First-principles data

We ran PBEsol on hexagonal CoMg8 (space group P-62m) and found that its mean atomic volume is 20.5 Å³ per atom.
When SrGe2P2 (space group R-3m) is calculated with r2SCAN+rVV10, the mean atomic volume is 21.8 Å³ per atom.
When Ca2PbBr6 (space group P-31m) is calculated with PET-OMat-S+D3(BJ) (machine-learned potential), the mean atomic volume is 33.5 Å³ per atom.
We ran PBEsol on rhombohedral PdNi2RhO6 (space group R3) (remark: doubtful: the cell isn't fully relaxed) and found that its mean atomic volume is 9.8 Å³ per atom.
When monoclinic Hf3Zr3Al2C2 (space group Cm) is calculated with r2SCAN, the mean atomic volume is 17.7 Å³ per atom.
When K2PdH3Cl (space group Amm2) is calculated with PBEsol, the mean atomic volume is 18.2 Å³ per atom.
When Ru3Co (space group P63/mmc) is calculated with vdW-DF3-opt1, the mean atomic volume is 12.6 Å³ per atom.
Measurements on HfO2 (P21/c) find a volume of 11.53 Å³/atom (diffraction). We ran TM on rutile HfO2 and found that its mean atomic volume is 12.5 Å³ per atom.
When Mn6Pt2PdNi (space group P4mm) is calculated with PET-OMat-S (machine-learned potential), the mean atomic volume is 14.1 Å³ per atom.
We ran HSE06 on trigonal MgCd2ZnSe4 (space group P3m1) and found that its mean atomic volume is 26.9 Å³ per atom.
We ran MACE-MPA-0+D3(BJ) (machine-learned potential) on rhombohedral In4P3As (space group R3m) and found that its mean atomic volume is 26.6 Å³ per atom.
We ran PBEsol on orthorhombic V3Ni2 (space group Fmmm) and found that its mean atomic volume is 11.7 Å³ per atom.
We ran PBEsol on tetragonal BaSr3Ca2Tc2O12 (space group P-4) and found that its mean atomic volume is 13.6 Å³ per atom.
When tetragonal Fe3Co2Ni3 (space group P4mm) is calculated with r2SCAN, the mean atomic volume is 11.1 Å³ per atom.
When Sc3SiN (space group P4/mbm) is calculated with PET-OMAD-S (machine-learned potential), the mean atomic volume is 15.8 Å³ per atom.
When hexagonal CaBSi (space group P-6m2) is calculated with LDA, the mean atomic volume is 15.2 Å³ per atom.